Calculations on C3H9ISn (space group P21/m) with DD-r²SCANH yield a calculated min. direct gap of 6.803 eV.
As measured, AlN (F-43m) has a smallest direct gap of 5.93 eV (film, spectroscopic ellipsometry). With DD-RSH-CAM, we obtain for AlN (space group F-43m) (+4.5% shear strain between [110] and [001]) a calculated min. direct gap of 6.075 eV.
With WC, we obtain for orthorhombic SnBe3S3Se (space group Pmm2) a calculated min. direct gap of 0.911 eV.
With HSE06 hybrid DFT, we obtain for monoclinic La2SiO5 (space group C2/c) (under biaxial strain of +3% in the (001) plane) a calculated min. direct gap of 5.543 eV.
Calculations on rhombohedral ordered Hf0.75Zr0.25S2 (space group R-3m) with HSE06+D3 yield a calculated min. direct gap of 1.803 eV and a directionally averaged hole effective mass (harmonic mean) of 0.374 mₑ.
With DFT-LDA, we obtain for rhombohedral HfZr2S3Se3 (space group R3) (-1.5% axial strain along [11-20] at fixed cross-section) a calculated min. direct gap of 1.128 eV.
With rev-vdW-DF2, we obtain for trigonal CdB2O3F2 (space group P31m) a calculated min. direct gap of 2.935 eV.
With r²SCAN+D3(BJ), we obtain for orthorhombic V2Se5 (space group Pmmn) a calculated min. direct gap of 0.519 eV.
Calculations on rhombohedral MgSnF6 (space group R-3) (pressurized to 10 GPa) with evGW0@r²SCAN yield a calculated min. direct gap of 10.54 eV.
In the lab, InSe (P63/mmc) shows a band gap of 1.34 eV (as the energy of the lowest free exciton, at 17 K, by optical absorption, on a single crystal). With SCAN, we obtain for beta-InSe (+2% axial strain along [0001] at fixed cross-section) a calculated min. direct gap of 0.844 eV.
Calculations on CF4 phase II (pressurized to 6 GPa) with CAM-B3LYP yield a calculated min. direct gap of 16.14 eV.
With B3PW91, we obtain for monoclinic GaAl3P3As (space group Pm) a calculated min. direct gap of 2.582 eV.